Computed values

## Cr2ZrCN2 [I4mm, no. 107]
r2SCAN meta-GGA results
V/N: 10 Å^3/atom

## ordered Ga0.75Al0.25P [Cm, no. 8]
rVV10 results
V/N: 21 Å^3/atom

## NbWS4 [Cm, no. 8], -1.5% uniaxial strain along [010]
optB88-vdW results
V/N: 19 Å^3/atom

## ordered AlP0.75As0.25 [Cm, no. 8], +1.2% biaxial strain in the (001) plane
DFT (PBE) results
V/N: 22 Å^3/atom

## GaAlAsBi [I212121, no. 24], +2% biaxial strain in the (001) plane
DFT-LDA results
V/N: 27 Å^3/atom

## Ta3WHfC5 [Imm2, no. 44]
PET-MAD-S 1.6 (machine-learned potential) results
V/N: 11 Å^3/atom

## CdHgTe2 [P-4m2], +1% biaxial strain in the (100) plane
Stillinger-Weber (force field) results
V/N: 34 Å^3/atom

## ZrSiO4 [P21/c, no. 14]
DFT (PBEsol) results
V/N: 10 Å^3/atom
measured: ZrSiO4 (I41/amd): volume = 10.94 Å³/atom (diffraction)

## 19H-SiC [P3m1]
DFT (PBE) results
V/N: 11 Å^3/atom
measured: volume = 10.34 Å³/atom (diffraction)

## ordered Cd0.5Zn0.5O [P-4m2, no. 115]
DFT (PBE) results
V/N: 14 Å^3/atom

## Cd6B2C3O3 [Pmm2, no. 25]
MACE-MPA-0 (machine-learned potential) results
V/N: 15 Å^3/atom

## Lu2Si2O7 [C2/m, no. 12], +1.2% uniaxial strain along [100]
DFT (PBEsol) results
V/N: 13 Å^3/atom
measured: unstrained Lu2Si2O7 (C2/m): volume = 12.51 Å³/atom (293 K, diffraction)

## SrSc2PbO6 [P4/mmm, no. 123], at 6 GPa
MACE-MPA-0 (machine-learned potential) results
V/N: 14 Å^3/atom

## Ca3NAs [Pm-3m]
MACE-MPA-0 (machine-learned potential) results
V/N: 22 Å^3/atom
measured: Ca3NAs (Pnma): volume = 21.45 Å³/atom (diffraction)

## γ-CuI, -1.5% biaxial strain in the (111) plane
PBEsol+D3 results
V/N: 25 Å^3/atom
measured: unstrained CuI (F-43m): volume = 27.74 Å³/atom (diffraction)

## Pd3In2PCl [R3m, no. 160], at 5 GPa
DFT (PBEsol) results
V/N: 18 Å^3/atom

## ordered Hf0.5Ti0.5Ge [Pmma, no. 51], +1.2% biaxial strain in the (001) plane
DFT (PBEsol) results
V/N: 17 Å^3/atom

## BaPbZr2O6 [P4mm, no. 99]
MS2 results
V/N: 15 Å^3/atom

## Si3C [Pmn21, no. 31]
PET-OMAD-S (machine-learned potential) results
V/N: 15 Å^3/atom

## Ge3Si3N8 [R3], -0.8% biaxial strain in the (0001) plane
PET-MAD-S 1.6 (machine-learned potential) results
V/N: 10 Å^3/atom

## ordered Al0.25Ga0.75BNP [P-6m2, no. 187]
PET-OMAD-S+D3(BJ) (machine-learned potential) results
V/N: 14 Å^3/atom

## WO3 [Cmcm, no. 63]
PET-OMAD-S (machine-learned potential) results
V/N: 14 Å^3/atom
measured: WO3 (P21/c): volume = 13.22 Å³/atom (diffraction)

## 21R-ZnS [R3m, no. 160]
DFT (PBE) results
V/N: 20 Å^3/atom
measured: ZnS (4-layer polytype, P63mc): volume = 19.81 Å³/atom (diffraction)

## Ag5NiF8 [R-3m, no. 166]
PBE+U results
V/N: 16 Å^3/atom